Computed values

With MACE-MPA-0 (machine-learned potential), we obtain for orthorhombic TaWMo(1 0 0) surface [Fmm2] (6.4 Å thick film) an E_surf of 3.52 J/m².
With MACE-MPA-0 (machine-learned potential), we obtain for V_Pt^{0} (next to 3 Se and 3 Te) in triclinic ordered PtSe1.5Te0.5 [P1] (36-atom cell, μ_i = μ_i(pure element)) (remark: doubtful: it includes the strain energy of another functional's geometry) an energy of formation of 1.98 eV.
With HSE06 hybrid DFT, we obtain for monoclinic ordered InSe0.5S0.5 [P2/m] (remark: doubtful) an electron effective mass of 0.30 m0.
With OFR2, we obtain for orthorhombic Mg2CuNiGe2(0 1 0) surface [Ibam] (18.5 Å thick film) a N(E) within ~0.2 eV of E_F of 0.504 states/eV per atom.
With r2SCAN meta-GGA, we obtain for Ti substituting for Ge in α-GeTe [R3m] (1 in 16) a calculated maximum gap around the Fermi energy of 0.352 eV and a calculated electronic gap between occupied and empty levels of 0.352 eV. Measurements on undoped GeTe (distorted rock salt, R3m) find a band gap of 0.6 eV.
Calculations on rhombohedral Mg2YCu2Ge2(11-20) surface [R-3m] (4.2 Å thick film) with MACE-MPA-0 (machine-learned potential) yield an E_surf of 0.88 J/m².
With r2SCAN meta-GGA, we obtain for tetragonal Cu8As(1 0 0) surface [I4/mmm] (7.7 Å thick film) an E_surf of 1.46 J/m².
With DFT (PBEsol), we obtain for tetragonal Cs2IrCl4Br2 [I4/mmm] an enthalpy of formation of -1.24 eV per atom.